When ZrCu2 (P6/mmm) is calculated with a learned potential, quasi-harmonic to first order, on a structure that the potential relaxed and DFT didn't, the direction-averaged linear CTE at 300 K (MLIP) is 16.5 ppm/K, the thermodynamic Grüneisen parameter at 300 K computed with a machine-learned interatomic potential is 2.31, the thermal pressure coefficient at 300 K from a machine-learning potential is 6.02 MPa/K, the lattice thermal expansion coefficient (1/a)(da/dT) at 300 K with an ML potential is 2.6 ppm/K, the αb (300 K, MLIP) is 2.6 ppm/K and the αc (300 K, MLIP) is 44.2 ppm/K.
When cubic BaRh4Sb12 (Im-3) (temperature: 1200) is calculated with PET-MAD, by classical dynamics at 300 K, the linear expansion coefficient α at 300 K from uMLIP molecular dynamics is 8.8 ppm/K.
When Dy2Cu2As (P63/mmc) is calculated with PBEsol, Reuss's bound at 300 K, the PBEsol-calculated K_Reuss at 300 K is 86 GPa.
We ran r²SCAN+rVV10 on tetragonal Zr5TlSb2 (I4/mcm) and found that its majority-minus-minority spin polarisation of the current is 0.0 %, its square root of the Fermi-surface average of v_F² is 3.20 10⁵ m/s, its ωp,min over all directions is 1.69 eV, its resistivity–MFP product is 25.6 10⁻¹⁶ Ω m², its ρ × λ (best axis) is 13.1 10⁻¹⁶ Ω m² and its product of bulk resistivity and mean free path along the least favourable axis is 49.0 10⁻¹⁶ Ω m².
When CsNaS (P4/nmm) is measured, the volume is 30.43 Å³/atom (diffraction). When tetragonal CsNaS (P4/nmm) is calculated with r²SCAN+rVV10, the volume is 29.5 Å3/atom.
We ran r²SCAN+rVV10 on PdP8 (C2/m) and found that its volume is 19.2 Å3/atom.
When rhombohedral Pb2InSbO6 (R3) is calculated with r2SCAN, the total magnetic moment per atom is 0.00 μB/atom.
When trigonal BiTe2 (P-3m1) is calculated with r²SCAN, from the optical spectrum, the intraband plasma frequency is 7.19 eV.
We ran HSE06 on monoclinic InC2N3 (Pm) and found that its theoretical electronic band gap is 2.31 eV.
We ran PBEsol, harmonic on cubic Ra2PdZrO6 (Fm-3m) and found that its lowest zone-centre optic phonon wavenumber calculated with PBEsol (negative when imaginary) is 100 cm^-1, its ω_max(Γ) (PBEsol, no NAC) is 705 cm^-1, its min ωph(q) over cell-doubling q (PBEsol, < 0 if imaginary) is 76 cm^-1, its largest imaginary phonon frequency from PBEsol (shown as negative, 0 if none) is 0 cm^-1, its maximum lattice vibrational frequency at the PBEsol level is 711 cm^-1 and its average phonon frequency (PBEsol) is 296 cm^-1.
We ran r2SCAN on SrAu2Hg (Fm-3m) and found that its total magnetic moment per atom is 0.00 μB/atom.
We ran r2SCAN on orthorhombic AgPb2HgO6 (Cmmm) and found that its density is 9.36 g/cm^3, its E_coh is 3.27 eV per atom and its total DOS at the Fermi energy is 0.17 per eV per atom.
We ran r²SCAN+rVV10 on monoclinic Y2C2Se (C2/m) and found that its volume is 17.8 Å3/atom.
Measurements on ZnTiO3 (R-3) find a band gap of 3.06 eV and a density of 5.16 g/cm³. We ran HSE06 on LiNbO3-type ZnTiO3 (R3c) and found that its theoretical smallest direct band-gap energy Eg,dir is 4.70 eV, its density is 5.23 g/cm^3 and its energy relative to competing phases is 53 meV/atom.
When cubic CaSiH6 (F-43m) is calculated with r²SCAN, static, by perturbation theory, the powder-averaged static SHG coefficient is 7.69 pm/V and the maximum static SHG coefficient for parallel polarizations is 10.51 pm/V.
When rhombohedral Na3Pt7B2 (R-3m) is calculated with r2SCAN, the r2SCAN electron-phonon resistivity at 300 K in the lowest-resistivity direction is 16.78 μΩ cm, the ρ_max/ρ_min over crystal directions in r2SCAN is 1.39, the r2SCAN electron-phonon resistivity at 77 K in the Ziman approximation is 3.96 μΩ cm, the phonon-limited (1/ρ)(dρ/dT) at T = 300 K from r2SCAN is 0.36 % per K, the Drude momentum relaxation time at T = 300 K calculated with r²SCAN is 10.1 fs and the ħω_p (r²SCAN) is 4.86 eV.